DFT results

Q: What does DFT (PBEsol) give for the (11-20) face of TiCrC$_2$ (space group R-3m) (thickness t = 8.8 Å) (remark: doubtful)?
A: The work function is 4.46 eV.

Q: What does PET-OMAD-S (machine-learned potential) give for a Sn atom occupying a Ta lattice site in Ta$_2$O$_5$ (space group Cmmm) (substitution level 1/8)?
A: The substitution energy is 6.01 eV.

Task: estimate the DFT (r2SCAN) result for neutral interstitial H in wurtzite AlP (supercell of 36 atoms, under phosphorus-rich conditions) (remark: doubtful: it includes the strain energy of another functional's geometry).
Answer: formation energy 2.46 eV

Task: estimate the HSE06@PBE result for the (010) face of ordered AlP$_{0.25}$As$_{0.75}$ (space group Cm) (thickness t = 8.0 Å).
Answer: electron affinity 3.96 eV

Task: estimate the PET-OMat-S (machine-learned potential) result for CaMgGe (space group F-43m).
Answer: volume 26.2 Å³ per atom

Q: What does HSE06@PBE give for the (110) surface of zinc-blende InP (space group F-43m) (16.7 Å film)?
A: The ionization potential is 5.56 eV.
In the lab, it shows an ionisation energy of 5.68 eV (single crystal, (110) face, photoelectric threshold).

Q: What does DFT-LDA give for Al6As2PSb3 (space group P31m) (remark: doubtful: it includes the strain energy of another functional's geometry)?
A: The formation energy is -0.27 eV per atom.

Q: What does PET-OMat-S (machine-learned potential) give for Hf4Zr2CN5 (space group Cm)?
A: The transverse speed of sound in a polycrystal is 3.567 km/s and the elastic Debye temperature is 515.3 K.

Task: estimate the DFT (PBE) result for a Ge atom occupying a Sb lattice site in InGaAsSb (space group R3m) (substitution level 1/7).
Answer: substitution energy 0.40 eV

Q: What does DFT (PBE) give for Ga3FeO6 (space group R3)?
A: The computed band gap is 0.70 eV.
Measurements on Ga1.5Fe0.5O3 (alloy, C2/m) find a band gap of 2.78 eV (film, doped, optical transmission).

Q: What does DFT (PBE) give for the (11-20) face of Cs$_2$O (space group R-3m) (thickness t = 6.4 Å)?
A: The ionization potential is 2.26 eV.

Task: estimate the DFT (PBE) result for the (010) surface of Ta2AsP (space group Imm2) (8.6 Å film).
Answer: mean distance to the nearest neighbour 2.535 Å, distance between the film's outermost nuclei 7.103 Å and shortest distance between two atoms 2.459 Å

Task: estimate the DFT (PBEsol) result for Sn substituting for In (site 2 of 6) in In6PAs3Sb2 (space group Cm) (1 in 12) (remark: doubtful).
Answer: substitution energy 0.08 eV

Task: estimate the PET-OMAD-S (machine-learned potential) result for InPbI$_3$ (space group Cmcm).
Answer: bulk modulus 19 GPa

Task: estimate the PET-OMAD-S (machine-learned potential) result for a neutral missing Ga atom in GaSb (space group P3m1) (supercell of 36 atoms, under antimony-rich conditions).
Answer: formation energy 1.70 eV

Q: What does HSE06@PBE give for the (11-20) face of wurtzite MgSe (space group P6$_3$mc) (thickness t = 4.2 Å)?
A: The computed smallest direct gap is 4.171 eV.
In the lab, bulk MgSe (zinc blende, F-43m) shows a band gap of 4.05 eV (300 K).

Q: What does DFT (PBEsol) give for the (11-20) face of silver subfluoride (Ag$_2$F) (thickness t = 5.9 Å)?
A: The work function is 4.77 eV.

Q: What does DFT (PBEsol) give for GeTe (space group P4/nmm)?
A: The computed band gap is 0.19 eV.
Experimentally, GeTe (R3m) has an optical gap of 0.8 eV (crystalline, approximate absorption edge, probably Burstein-shifted above the true gap).

Q: What does MACE-MPA-0+D3(BJ) (machine-learned potential) give for InSe (space group Pnnm)?
A: The volume is 25.9 Å³ per atom.

Q: What does DFT (PBE) give for a neutral Sc-on-Cu antisite defect in B2 ScCu (32-atom simulation cell)?
A: The density of states within about 0.4 eV of the Fermi level is 0.928 states/eV per atom.

Q: What does PBE+D3(BJ) give for ordered Ge$_{0.5}$Si$_{0.5}$O$_2$ (space group C2) (remark: doubtful)?
A: The hole mass (harmonic mean over directions) is 5.946 m_e.

Q: What does HSE06@PBE give for a neutral Lu vacancy in KLuF4 (space group R-3m) (24-atom cell)?
A: The computed widest gap near the Fermi level is 4.852 eV, the computed gap between filled and empty levels is 3.577 eV, the net spin moment of the cell is 1 μB and the largest spin moment on one atom is 0.417 μB.

Q: What does PET-MAD-S 1.6 (machine-learned potential) give for Mg substituting for Na in NaHF2 (space group I4/mcm) (1 in 8)?
A: The substitution energy is 1.18 eV.

Q: What does DFT (PBEsol) give for a neutral O interstitial in Ge (space group P-3m1) (under +1.5% of biaxial strain in the (0001) plane, 36-atom cell)?
A: The computed gap between filled and empty levels is 0.000 eV.